{"formula": "AgGaTe2", "sg": "No. 115", "xc": "r²SCAN", "volume [Å³ per atom]": 30.7, "measured": "AgGaTe2 (I-42d): volume 29.51 Å³/atom (diffraction)"}